DFT results

Calculations on NbMoSn2S8 (space group Pmm2) (+2.25% biaxial strain in the (010) plane) with SCAN yield a calculated band gap of 0.00 eV. Calculations on hcp elemental ruthenium with DFT (r2SCAN) yield a volume per atom of 13.5 Å³ per atom. Experiment gives Ru (P63/mmc) a volume of 13.55 Å³/atom (diffraction). Calculations on Sr3MnVO6 (space group R-3c) with DFT (r2SCAN) yield a maximum atom-resolved spin moment of 4.420 Bohr magnetons. With DFT-PBEsol, we obtain for rhombohedral CdAlInO<sub>4</sub> (space group R3m) a bulk elastic modulus of 163 GPa. Calculations on monoclinic yttrium orthotantalate (YTaO<sub>4</sub>) (space group C2/c) with DFT-PBEsol yield a volume per atom of 21.7 Å³ per atom. In the lab, YTaO4 (P2/c) shows a volume of 12.22 Å³/atom (diffraction). Calculations on Ga2HgSn (space group Cm) with DFT-PBEsol yield a density of states at the Fermi energy of 0.422 states/eV per atom. With DFT-PBEsol, we obtain for hexagonal Mn<sub>2</sub>La<sub>2</sub>N<sub>3</sub>Cl<sub>3</sub> (space group P-6m2) a density of states within about 0.2 eV of the Fermi energy of 0.217 states/eV per atom, a spin polarisation in the vicinity of the Fermi level of 19.67 % and a maximum atom-resolved spin moment of 4.170 Bohr magnetons. Calculations on orthorhombic CrTi<sub>2</sub>N<sub>3</sub> (space group Immm) (+1.5% shear strain between [100] and [010]) with PET-OMat-S (machine-learned potential) yield an E<sub>strained</sub> − E<sub>unstrained</sub> of 0.719 meV per atom and a τ<sub>shear</sub> of 1.671 GPa. Calculations on monoclinic ordered Sn<sub>0.4</sub>Si<sub>0.6</sub> (space group C2/m) with DFT (r2SCAN) yield a unit-cell edge length a of 21.39 angstrom, a unit cell dimension b of 4.165 angstrom, a c of 5.905 angstrom, a density of 4.219 g/cm^3, an average nearest-neighbor distance of 2.455 angstrom and a β (conventional cell) of 105.7 deg. Calculations on monoclinic CoMn<sub>3</sub>Li<sub>4</sub>O<sub>8</sub> (space group P2) with DFT (r2SCAN) yield a total magnetic moment per atom of 0.25 Bohr magnetons per atom. With DFT-PBE, we obtain for orthorhombic ordered CdS<sub>0.75</sub>Te<sub>0.25</sub> (space group Amm2) (+3% biaxial strain in the (010) plane) a volume per atom of 29.4 Å³ per atom. With DFT (r2SCAN), we obtain for triclinic nickel tantalate (NiTa<sub>2</sub>O<sub>6</sub>) (space group P-1) (+2% biaxial strain in the (001) plane) (remark: doubtful) a hole effective mass m<sub>h</sub>* harmonically averaged over directions of 4.655 m0. With DFT-PBE, we obtain for cubic Sn<sub>2</sub>Ni<sub>2</sub>Pr<sub>3</sub>Er<sub>5</sub> (space group F-43m) a unit-cell edge length a of 13.68 angstrom. Calculations on rhombohedral HgB<sub>2</sub>ZrO<sub>6</sub> (space group R-3) with DFT-PBE yield an average electron effective mass of 0.84 m0. With DFT-PBE, we obtain for Mn3Ge (space group P63/mmc) (remark: doubtful) a density of states within about 0.2 eV of the Fermi energy of 0.920 states/eV per atom and a spin polarisation in the vicinity of the Fermi level of 24.98 %. With DFT-PBE, we obtain for orthorhombic AgCoGe<sub>2</sub> (space group Pmn2<sub>1</sub>) a density of states within about 0.2 eV of the Fermi energy of 0.534 states/eV per atom. Calculations on NaLiNb2O6 (space group R3) with DFT-PBE (remark: doubtful) yield an average electron effective mass of 2.46 m0. Calculations on orthorhombic Ni<sub>5</sub>Pt<sub>4</sub>Fe<sub>3</sub> (space group Pmmm) (+2.4% uniaxial strain along [001]) with DFT (LDA) yield a density of states within about 0.4 eV of the Fermi energy of 1.007 states/eV per atom, a spin polarisation in the vicinity of the Fermi level of -47.55 % and a maximum atom-resolved spin moment of 2.942 Bohr magnetons. Calculations on Na5Cl4Br (space group R-3m) (-1.5% biaxial strain in the (0001) plane) with optB88-vdW yield an average in-plane stress (σ<sub>xx</sub> + σ<sub>yy</sub>)/2 (tensile > 0) of -0.750 GPa. Calculations on ScInN2 (space group Pmm2) with SCAN yield a calculated E<sub>g</sub> (direct) of 1.844 eV. Calculations on tetragonal Ti<sub>2</sub>SnBa<sub>3</sub>O<sub>9</sub> (space group P4/mmm) with LAK yield an average electron effective mass of 0.74 m0. Calculations on hexagonal-diamond Ge (space group P63/mmc) with SevenNet-l3i5 (machine-learned potential) yield a volume per atom of 23.9 Å³ per atom. When Ge (Fd-3m) is measured, the volume is 22.64 Å³/atom (298 K, diffraction). Calculations on rhombohedral Al<sub>2</sub>Zr<sub>5</sub>C<sub>3</sub> (space group R-3m) (-0.8% biaxial strain in the (11-20) plane) with DFT-PBEsol yield a density of states within about 0.2 eV of the Fermi energy of 0.310 states/eV per atom, an E<sub>strained</sub> − E<sub>unstrained</sub> of 2.013 meV per atom and an average in-plane stress (σ<sub>xx</sub> + σ<sub>yy</sub>)/2 (tensile > 0) of -2.537 GPa. With HSE06@PBE, we obtain for cubic indium trifluoride (InF<sub>3</sub>) (space group Pm-3m) (-3.6% biaxial strain in the (001) plane, other dimensions held) a calculated band gap of 6.38 eV. When unstrained InF3 (R-3c) is measured, the band gap is 8.2 eV.